Within DFT (PBE), the Pd-Pt-Ni-Zn compound PdPtNi2Zn4 (Pmmm) ((2,2) superlattice) is found to have a density of states within about 0.4 eV of the Fermi level of 0.315 states/eV per atom.
the Ni-Ir compound NiIr (P4/mmm) ((1,1) superlattice) was studied in rSCAN, where its density of states within about 0.4 eV of the Fermi level equals 1.224 states/eV per atom, its Drude plasma energy (mean over directions) equals 7.393 eV, its Drude plasma energy (in the basal plane) equals 7.618 eV, its Drude plasma energy (along c) equals 6.921 eV, its resistivity times mean free path, ρλ (mean over directions) equals 4.958 10⁻¹⁶ Ω m² and its resistivity times mean free path, ρλ (in the basal plane) equals 4.743 10⁻¹⁶ Ω m².
Within r²SCAN+D3(BJ), a sheet of Bi2SeTe2 (two layers, parallel, Te over Se) (remark: doubtful) is found to have an electron affinity of 5.21 eV.
As measured, TiBaO3 (Pm-3m) has a volume of 13.61 Å³/atom (diffraction). cubic TiBaO3 (Pm-3m) was studied in rigid-ion Morse (force field), where its volume equals 12.8 Å³/atom.
ZrNbC2 (zirconium niobium carbide) (P4/mmm) was studied in DFT-LDA, where its volume equals 11.5 Å³/atom.
Within DFT (PBEsol), LaYAl2O6 (lanthanum yttrium aluminum oxide) (R-3) ((2,2) superlattice) is found to have a density of 6.012 g/cm³, a mean distance to the nearest neighbour of 1.984 Å, a lattice constant a of 5.309 Å, a lattice constant c of 25.65 Å, a mean distance from La to its 12 nearest neighbours of 2.670 Å and a mean distance from Y to its 12 nearest neighbours of 2.635 Å.
Within PET-OMat-S (machine-learned potential), Ni4PtGeSi2 (Pmm2) (2 + 2 superlattice) is found to have a formation energy of -0.30 eV/atom.
Within PET-OMat-S (machine-learned potential), ordered GaAlSe1.5S1.5 (P1) ((1,1) superlattice) is found to have a volume of 24.5 Å³/atom.